DFT results

Task: estimate the PBE result for monoclinic ordered Sn0.125Ge0.875 (Cm, no. 8) (at 0.5 GPa).
Answer: longest distance from Sn to its first shell of neighbours 2.659 Å and change in volume -0.880 %

Task: estimate the PBE result for trigonal manganese niobium arsenide (MnNbAs2) (P-3m1, no. 164) (under biaxial strain of -1% in the (0001) plane) (remark: doubtful: it relaxed to a cell whose proportions differ from the given one's by over 8%).
Answer: volume 17 Å³ per atom

Q: What does PBEsol give for Nb2CN (Imm2) (+3% biaxial strain in the (010) plane)?
A: The density of states within about 0.2 eV of the Fermi level is 0.553 states/eV per atom and the mean Fermi velocity is 3.255 10⁵ m/s.

Q: What does PBEsol+D3(BJ) give for In2AlP2Sb (P3m1) (remark: doubtful: it includes the strain energy of another functional's geometry)?
A: The formation energy is -0.1 eV per atom.

Task: estimate the rSCAN result for WV3O8 (Pmmm) (+6.75% shear strain between [010] and [001]).
Answer: density of states within about 0.4 eV of the Fermi level 0.402 states/eV per atom, spin polarisation near the Fermi level 86.26 % and largest spin moment on one atom 1.638 μB

As measured, PbSe (cubic, Fm-3m) has a bulk modulus of 47.7 GPa (from single-crystal elastic constants).
Q: What does GFN1-xTB (tight binding) give for B2 lead selenide?
A: The bulk modulus is 123 GPa.

Q: What does PBEsol give for monoclinic LuScSi2O7 (C2, no. 5) (under biaxial strain of -3% in the (001) plane)?
A: The energy relative to the unstrained cell is 16.62 meV/atom and the mean in-plane stress, positive in tension is -7.396 GPa.

In the lab, CuTaS3 (Pnma) shows a volume of 19.80 Å³/atom (diffraction).
Q: What does PET-OMat-S (machine-learned potential) give for orthorhombic copper tantalum sulfide (CuTaS3) (Amm2, no. 38)?
A: The volume is 18 Å³ per atom.

Task: estimate the PET-OMat-S (machine-learned potential) result for rhombohedral Li16TaNbP8O (R3, no. 146) (under biaxial strain of +1.5% in the (0001) plane).
Answer: energy relative to the unstrained cell 1.771 meV/atom and mean in-plane stress, positive in tension 1.146 GPa

Task: estimate the PBEsol result for tetragonal Pt5InAl intermetallic (P4/mmm, no. 123).
Answer: formation energy -0.5 eV per atom

As measured, CoFe (Pm-3m) has a density of 8.2 g/cm³ (wairauite) and a = 2.857 Å (CsCl type).
Task: estimate the PBE result for B2 CoFe (Pm-3m, no. 221).
Answer: density 8.308 g/cm³, mean distance to the nearest neighbour 2.461 Å, lattice constant a 2.841 Å and shortest distance from Co to another atom 2.461 Å

Q: What does PBEsol give for tetragonal aluminum vanadium selenide (AlVSe4) (I-4, no. 82) (under biaxial strain of +1.2% in the (001) plane)?
A: The volume is 25 Å³ per atom.

Task: estimate the PBEsol result for hexagonal ordered Sn1.5Ge1.5N4 (P-6, no. 174) (under biaxial strain of -1% in the (0001) plane).
Answer: lattice constant a 8.329 Å, lattice constant c 3.251 Å, density 5.832 g/cm³, mean distance to the nearest neighbour 1.893 Å, shortest distance from N to its first shell of neighbours 1.830 Å and longest distance from N to its first shell of neighbours 2.096 Å

Task: estimate the PET-MAD-S 1.6+D3(BJ) (machine-learned potential) result for hexagonal ordered W0.5Mo0.5Se2 (P-6m2, no. 187) (under biaxial strain of +1.5% in the (0001) plane).
Answer: energy relative to the unstrained cell 5.823 meV/atom and mean in-plane stress, positive in tension 2.916 GPa

Q: What does PBE give for brownmillerite barium indate (uniaxial strain ∥ [001]: +1.5%)?
A: The energy relative to the unstrained cell is 1.255 meV/atom and the uniaxial stress, positive in tension is 1.623 GPa.

Q: What does PET-MAD-S 1.6 (machine-learned potential) give for monoclinic In2BiSbTe4 (C2/m, no. 12)?
A: The formation energy is -0.3 eV per atom.

Task: estimate the PBEsol result for monoclinic Si5C3 (Pm, no. 6) (uniaxial strain ∥ [100]: +1%).
Answer: density of states within about 0.2 eV of the Fermi level 0.146 states/eV per atom, energy relative to the unstrained cell 1.018 meV/atom and uniaxial stress, positive in tension 2.831 GPa

Task: estimate the PBEsol result for monoclinic In7P5As2 (C2, no. 5) (C2 atomic arrangement with 52% mixed pairs).
Answer: energy relative to the C2 order with 48% unlike pairs -0.379 meV/atom

Experiment gives unstrained Se (P3121) a band gap of 1.8 eV (298 K).
Task: estimate the SCAN result for Se (P3121) (+3% biaxial strain in the (0001) plane).
Answer: computed band gap 0.9 eV

Task: estimate the LAK result for orthorhombic ordered Ta0.5Nb0.5P (Imm2, no. 44) (Imm2 atomic arrangement with 17% mixed pairs) (remark: doubtful: it includes the strain energy of another functional's geometry).
Answer: energy relative to the Imm2 order with 33% unlike pairs 0.391 meV/atom

Q: What does PBE give for Y2HfGeO7 (Cm)?
A: The mean distance from the Ge site to its 5 nearest neighbours is 1.898 Å.

Task: estimate the LDA result for Nb2BAs (P63/mmc) (remark: doubtful: it includes the strain energy of another functional's geometry).
Answer: formation energy -0.7 eV per atom

Experimentally, unstrained In2S3 (R-3c) has a volume of 21.83 Å³/atom (diffraction).
Q: What does LDA give for rhombohedral indium sulfide (R-3m, no. 166) (under biaxial strain of +1.5% in the (0001) plane)?
A: The volume is 22 Å³ per atom.

Task: estimate the PBE result for hexagonal vanadium bismuth antimonide (V6BiSb) (P-6m2, no. 187) (under biaxial strain of +2% in the (11-20) plane).
Answer: density of states within about 0.2 eV of the Fermi level 0.829 states/eV per atom, energy relative to the unstrained cell 7.771 meV/atom and mean in-plane stress, positive in tension 4.511 GPa